DFT results

According to r2SCAN, La5C2Cl9 [P-1] has a mass per unit volume of 4.31 g/cm3, an E_compound − E_competing phases of -29 meV/atom and a cohesion energy of 5.21 eV per atom.
At the r2SCAN level, the (010) surface of Mn1 Mo1 N2 [Pbcm, No. 57] shows a surface energy γ of 2.26 J/m^2.
At the r2SCAN level, a neutral V_O center in As1 Ga3 O7 [R3m, No. 160] (O-rich chemical potentials) shows a formation energy of 2.31 eV.
According to r2SCAN, C9 La7 Os4 [C2/m, No. 12] has a net magnetic moment μ of 0.00 μB per atom.
According to r2SCAN, a neutral V_O center in monoclinic aluminum niobate has a total magnetic moment change ΔM upon vacancy formation of 0.00 Bohr magnetons.
According to HSE06, MgGeTeO6 [P312] has a ΔE_f of -1.65 eV per atom.
At the r2SCAN level, Ru1 Sc1 Y2 [Pnma, No. 62] shows a mass per unit volume of 5.36 g/cm3, an E_compound − E_competing phases of 21 meV/atom, a cohesion energy of 4.96 eV per atom and a density of states at the Fermi level of 0.55 per eV per atom.
At the PBEsol level, the (010) surface of trinickel boride (Ni3B) [Pnma, No. 62] (spin-restricted) shows a surface energy γ of 2.80 J/m^2.
According to r2SCAN+rVV10, a neutral V_Ge center in Ge1 Si1 Te3 [R-3, No. 148] (Ge-rich chemical potentials) has a formation energy of 1.56 eV.
According to r2SCAN, Ni2HTeO6 [P1] has a K_0 of 64 GPa.
At the HSE06+D3 level, CdAlBiTe [R3m] shows a calculated lowest direct bandgap of 0.88 eV, a calculated band gap in the presence of spin-orbit coupling of 0.32 eV and a mass per unit volume of 6.22 g/cm3.
According to r2SCAN+rVV10, Co2CuSnGe [Pmma] has a largest local moment of 0.88 Bohr magnetons, a μ_0M_s of 0.18 T, an absolute spin polarisation at the Fermi level of 1 % and an E(lowest non-FM order) − E(FM) of 4 meV per magnetic atom.
At the r2SCAN level, ZrOs2 [P63/mmc] shows an atomic volume of 16.7 Å³/atom. Experimentally, it has a volume of 16.57 Å³/atom (diffraction).
At the r2SCAN level, the (112) surface of Bi8CoIn3Nb4O28 [P2] (no spin) shows a surface energy γ of 0.90 J/m^2.
At the HSE06 level, In31 S32 Tc1 Te16 [P1, No. 1] shows a calculated band gap of 1.70 eV.
At the r2SCAN level, the (170) surface of CaIrIn2 [Cmcm] shows a surface energy γ of 0.92 J/m^2.
According to HSE06, thorium nitride iodide (ThNI) [R-3m, No. 166] has a calculated band gap of 2.77 eV.
At the r2SCAN level, the (102) surface of Ni4Ge3Si [P21/m] (no spin) shows a workfunction of 4.98 eV.
At the optB86b-vdW level, Br1 F2 I1 Pb2 [P4mm, No. 99] shows a ΔE_f of -1.65 eV per atom.
According to r2SCAN, manganese aluminum germanide (MnAlGe) [Imm2, No. 44] has a calculated band gap of 0.00 eV. Experimentally, MnAlGe (P4/nmm) has a band gap of 0 eV (metallic, no gap).
According to r2SCAN, Si3 Tb4 Zn1 [Pmm2, No. 25] has an atomic volume of 22.4 Å³/atom.
According to r2SCAN, the (01-18) surface of Mg7 Sr2 [R-3m, No. 166] has a workfunction of 3.14 eV.
At the r2SCAN level, sodium yttrium pyrophosphate (NaYP2O7) [P2_1, No. 4] shows a net magnetic moment μ of 0.00 μB per atom.
At the r2SCAN level, the (103) surface of Pt4 Si4 Y3 [Immm, No. 71] shows a surface energy γ of 1.42 J/m^2.
According to HSEsol, Cd12 Se16 Sn1 Zn3 [I-43m, No. 217] has a net magnetic moment μ of 0.00 μB per atom.
At the the study of adsorption in HSE06+D4 (starting from r2SCAN+rVV10's structures) level, the (001) surface of Ba3 In2 O6 [I4/mmm, No. 139] shows an E_ads of CO (HSE06+D4) of -0.49 eV.
According to r2SCAN, Co2MnGe [Fm-3m] has a largest local moment of 3.17 Bohr magnetons, a μ_0M_s of 1.27 T, an absolute spin polarisation at the Fermi level of 80 % and an E(lowest non-FM order) − E(FM) of 150 meV per magnetic atom. In the lab, it shows an ordered moment of 3.25 μB (for Mn, XMCD) and a saturation magnetisation of 1.259 T (L21).
At the HSE06 level, Br2 Pb2 Se1 [P-3m1, No. 164] shows a calculated band gap of 2.00 eV.
At the r2SCAN level, Ga1 Si2 Y6 [Immm, No. 71] shows a mass per unit volume of 4.72 g/cm3, an E_compound − E_competing phases of 31 meV/atom, a cohesion energy of 4.71 eV per atom and a density of states at the Fermi level of 0.64 per eV per atom.
According to r2SCAN, the (110) surface of CsCl-type LiAg [Pm-3m] has a workfunction of 3.41 eV.
At the a search for hops corrected in HSE06 (with a learned potential, which alone relaxed some or all structures) level, Fe1 Gd3 O6 [Cmc2_1, No. 36] (ion: Cu, by: interstitial, directions: 1) shows a HSE06 diffusion barrier for interstitial copper along the most favourable path of 0.5 eV.
At the DD-RSH-CAM with spin-orbit coupling level, ZnSb4(NH3)6S7 [P-1] shows a calculated band gap of 3.05 eV.